Simulation summary

Crystal, Symmetry, Theory, Remark, Result, observed
triclinic Cr₇Ba₈AsF₄₀, No. 1, r2SCAN+U, -, bulk modulus 46 GPa, -
ThNi5, P6/mmm, DFT-r2SCAN, -, volume 13.7 Å³ per atom, volume = 13.96 Å³/atom (diffraction)
orthorhombic InSbS₃, No. 36, rev-vdW-DF2, -, density 4.61 g/cm³; energy above competing phases 49 meV/atom, -
monoclinic ZnCu₂SiTeSe₃, No. 8, "the study of doping limits (r2SCAN, against HSE06's band edges)", -, n-type doping limit below the conduction-band bottom 0.94 eV; p-type doping limit above the valence-band top -0.10 eV, -
orthorhombic Rh₄₈W₁₅Ca, No. 42, DFT-r2SCAN, -, shear modulus 145 GPa; Young's modulus 375 GPa, -
rhombohedral Ga₂SrSb₂, No. 166, DFT-r2SCAN, -, net moment 0.00 μB per atom, -
PbMgO3, R3c, DFT-r2SCAN, -, shear modulus 73 GPa; Young's modulus 186 GPa, -
orthorhombic AuYbSi, No. 44, r2SCAN+rVV10, -, volume 19.2 Å³ per atom, volume = 19.49 Å³/atom (diffraction)
monoclinic AuBiO₂, No. 11, DFT-HSE06, with spin-orbit coupling, energy above competing phases 43 meV/atom, -
orthorhombic PbZr₄C₂, No. 63, r2SCAN+rVV10, -, energy of formation -0.72 eV per atom, -
Nb5Ni4P4, I4/m, DFT-r2SCAN, -, shear modulus 119 GPa; Young's modulus 304 GPa, -
monoclinic Cs₂Mn₂C₁₂O₁₂·2H₂O, No. 14, DFT-HSE06, -, computed band gap 3.68 eV, -